{"formula": "γ-lithium aluminate", "case": "Va_O⁰, O-rich", "xc": "r²SCAN", "formation energy [eV]": 6.75}
{"formula": "orthorhombic Cs₂TiCl₄", "sg": "Pnma", "xc": "r2SCAN+U", "ρ_calc [g/cm^3]": 2.98, "formation energy with respect to competing phases [meV atom⁻¹]": 92}
{"formula": "triclinic Ag₁₅B₁₆BrO₃₂", "sg": "P1", "xc": "r2SCANh", "calculated E_gap [eV]": 2.58}
{"formula": "orthorhombic GaCrMo₂O₈", "sg": "Immm", "xc": "HSE", "calculated E_gap [eV]": 1.91}
{"formula": "tetragonal Cu₂AsO₄", "sg": "I4₁/amd", "case": "(112) facet", "xc": "r²SCAN", "γ_surf [J/m^2]": 0.41}
{"formula": "rhombohedral Y₂Zr₃Ta₂C₆", "sg": "R3̄m", "xc": "r²SCAN", "ΔHf [eV/atom]": -0.76}
{"formula": "Ca2LaYGa2O8", "sg": "P21/m", "xc": "r²SCAN", "bulk modulus B [GPa]": 122}
{"formula": "tetragonal InAl₂As₃", "sg": "I4̄m2", "xc": "r2SCAN+rVV10", "ΔHf [eV/atom]": -0.51}
{"formula": "rhombohedral Ni₁₃Pd₃B", "sg": "R3̄m", "xc": "r²SCAN", "ρ_calc [g/cm^3]": 9.57, "formation energy with respect to competing phases [meV atom⁻¹]": 90, "E_coh per atom [eV/atom]": 4.63, "electronic density of states at the Fermi level N(EF) [per eV per atom]": 1.11}
{"formula": "trigonal Sc₄Ta₂C₅", "sg": "P3̄m1", "xc": "r²SCAN", "calculated E_gap [eV]": 0.00}
{"formula": "monoclinic MgRu₈Ga₂₃", "sg": "C2/m", "xc": "r²SCAN", "ΔHf [eV/atom]": -0.38}
{"formula": "hexagonal Rb₂C₉", "sg": "P6/mmm", "case": "(0001) facet", "xc": "r²SCAN", "γ_surf [J/m^2]": 0.08}
{"formula": "rhombohedral RhCu₉Al₈", "sg": "R3̄m", "xc": "r²SCAN", "rigidity modulus [GPa]": 47, "E [GPa]": 125}
{"formula": "monoclinic AgBi₅Ta₄O₁₈", "sg": "Cm", "case": "(131̄) facet", "xc": "r²SCAN", "γ_surf [J/m^2]": 0.96}
{"formula": "tetragonal SrCuSF", "sg": "P4/nmm", "xc": "HSEsol", "calculated smallest direct band-gap energy Eg,dir [eV]": 2.90, "ρ_calc [g/cm^3]": 5.14, "formation energy with respect to competing phases [meV atom⁻¹]": -23, "expt.": "band gap 3.1 eV"}
{"formula": "trigonal Ir₂In₃", "sg": "P3̄m1", "xc": "r2SCAN+rVV10", "rigidity modulus [GPa]": 56, "E [GPa]": 149}
{"formula": "orthorhombic Li₂ThTe₃", "sg": "Fddd", "xc": "r²SCAN", "rigidity modulus [GPa]": 14, "E [GPa]": 35}
{"formula": "triclinic BaZn₃(NH₂)₃F₅", "sg": "P1", "xc": "r²SCAN", "rigidity modulus [GPa]": 8, "E [GPa]": 22}
{"formula": "trigonal Na₂Tb₃Mg₂Zr₂B₈", "sg": "P3̄m1", "xc": "r2SCAN+rVV10", "remark": "4f moments left out", "net magnetization [Bohr magnetons per atom]": 0.00}
{"formula": "orthorhombic In₄AsP₃", "sg": "Pmn2₁", "xc": "r2SCAN+rVV10", "ΔHf [eV/atom]": -0.35}
{"formula": "cubic KBaHfWO₆", "sg": "F4̄3m", "xc": "r²SCAN", "rigidity modulus [GPa]": 113, "E [GPa]": 283}
{"formula": "monoclinic KTaMoO₆", "sg": "Cc", "xc": "r²SCAN", "ρ_calc [g/cm^3]": 4.72, "formation energy with respect to competing phases [meV atom⁻¹]": 7, "E_coh per atom [eV/atom]": 6.07}
{"formula": "Pd2GaSn3", "sg": "R3m", "xc": "r²SCAN", "bulk modulus B [GPa]": 93}
{"formula": "triclinic CuMg₂₃Cd₇InO₃₂", "sg": "P1", "xc": "r2SCANh", "ΔHf [eV/atom]": -2.38}